Simulation summary

According to revPBE0, Cl2 K1 Rb1 (space group Fm-3m) has a computed minimum direct energy gap of 7.019 eV.
At the LDA level, B1 Te1 (space group R3m) shows a computed minimum direct energy gap of 2.486 eV.
At the B1WC level, Ag1 Li2 O4 P1 (space group I-42m) shows a computed minimum direct energy gap of 4.807 eV.
According to r²SCANh, Al2 Ge1 N4 Zn1 (space group Pm) (in the ZnAl2SnN4 lattice) has a computed minimum direct energy gap of 2.312 eV.
According to r2SCAN, Au1 La1 S2 (space group P21/m) (uniaxial ε_[100] = +3.6%, ε_⊥ = 0) has a computed minimum direct energy gap of 1.739 eV.
According to HSE06, Ge1 O4 Ti1 (space group Cmmm) (uniaxially strained by -1.5% along [001]) has a computed minimum direct energy gap of 2.923 eV.
At the evGW0@PBEsol level, S4 Se2 Sn3 (space group P3m1) shows a computed minimum direct energy gap of 2.056 eV.
At the PBEsol level, Ge1 S4 Si1 (space group I-4) shows a computed minimum direct energy gap of 2.533 eV.
According to vdW-DF-cx, palmierite-type strontium orthovanadate ((10-10) biaxial strain, ε = +3%) has a computed minimum direct energy gap of 3.755 eV. Measurements on unstrained Sr3V2O8 (R-3m) find an optical gap of 3.75 eV (powder, diffuse reflectance edge).
At the HSE06+D3(BJ) level, Ge1 Hg3 S4 (space group P1) shows a computed minimum direct energy gap of 2.764 eV, a shear modulus (VRH average) of 21.14 GPa, a VRH Young's modulus of 55.01 GPa and a Poisson's ratio (Hill) of 0.301.
At the SCAN+rVV10 level, Cs2TlCl3 (space group Immm) shows a computed minimum direct energy gap of 4.400 eV.
According to HSE06, Al1 In1 Li2 S3 Se1 (space group P1) ((001) biaxial strain, ε = +0.8%) has a computed minimum direct energy gap of 3.756 eV, a strain energy of 0.369 meV per atom and an average in-plane stress (tensile positive) of 0.332 GPa.
At the r²SCAN0 level, Al1 Ga1 O8 V2 (space group C2/m) shows a computed minimum direct energy gap of 5.842 eV.
According to DD-RSH-CAM, Sb1 Sc1 Se3 (space group P21/m) (uniaxially strained by -2% along [100]) has a computed minimum direct energy gap of 1.607 eV.
At the HSE06 level, BaWSe4 (space group I41/a) shows a computed minimum direct energy gap of 1.752 eV.
According to HSE06, Hf1 O3 Sn1 (space group P21/m) (in the PbHfO3 lattice) has a computed minimum direct energy gap of 3.145 eV.
According to DD-r²SCANH, Ba2 Ca1 O3 S3 Zn3 (space group R3) ((0001) biaxial strain, ε = -4.5%) has a computed minimum direct energy gap of 4.812 eV.
At the TASK level, aurous sulfide (Au2S) (space group Pn-3m) (uniaxially strained by +1.6% along [111]) shows a computed minimum direct energy gap of 3.085 eV.
According to HSE06, zinc telluride (ZnTe) (space group R3m) has a computed minimum direct energy gap of 2.270 eV. In the lab, ZnTe (F-43m) shows a band gap of 2.26 eV (298 K).
At the OFR2 level, Pb5 Se4 Te1 (space group R-3m) (at a pressure of 8 GPa) shows a computed minimum direct energy gap of 0.230 eV.
According to TM, Cd2 Mg1 O4 Zn1 (space group R3m) has a computed minimum direct energy gap of 0.161 eV.
At the HISS level, Pb3 Se4 Sn1 (space group P4/mmm) shows a computed minimum direct energy gap of 0.307 eV.
According to r2SCAN, GaAl2N3 (space group P63mc) (-0.5% biaxial strain in the (0001) plane) has a computed minimum direct energy gap of 3.775 eV. Measurements on GaAl2N3 (alloy, P63mc) find a band gap of 4.87 eV (film, optical transmittance and reflectance).
At the HSE06 level, Bi1 Lu1 O4 (space group C2/c) (in the ScBiO4 lattice) shows a computed minimum direct energy gap of 2.525 eV.
At the LDA level, aluminium tantalate (AlTaO4) (space group F-43m) (in the AlVO4 lattice) shows a computed minimum direct energy gap of 4.948 eV.
According to SCAN0, Mg1 O4 Zn3 (space group Pmmm) has a computed minimum direct energy gap of 4.375 eV. In the lab, Mg1 O4 Zn3 (alloy, P63mc) shows a band gap of 3.83 eV (film, optical absorption).
According to HSE03, B1 Ba1 F2 Ga1 O3 (space group P63/m) has a computed minimum direct energy gap of 7.309 eV.
At the HISS level, Ba2AgCuP2 (space group P-6m2) (remark: doubtful) shows a computed minimum direct energy gap of 1.321 eV.
At the GW (G0W0@r²SCAN) level, N1 O2 Sr1 V1 (space group Ima2) (in the SrNbNO2 lattice) shows a computed minimum direct energy gap of 3.018 eV.
At the HSE06 level, La1 O1 P1 Zn1 (space group R-3m) (uniaxially strained by -4.5% along [11-20]) shows a computed minimum direct energy gap of 1.885 eV, a strain energy of 18.54 meV per atom and a uniaxial stress (+ tensile, − compressive) of -7.155 GPa. Measurements on unstrained La1 O1 P1 Zn1 (P4/nmm) find a band gap of 1.5 eV (approximate).
At the HSE06 level, Cd1 O4 Zn3 (space group Amm2) (in the MgZn3O4 lattice) shows a computed minimum direct energy gap of 1.995 eV. Measurements on Cd1 O4 Zn3 (alloy, P63mc) find a band gap of 2.46 eV (film, near-band-edge luminescence).
At the PBEsol level, Cd3 S4 Se1 Zn2 (space group R3m) shows a computed minimum direct energy gap of 0.688 eV.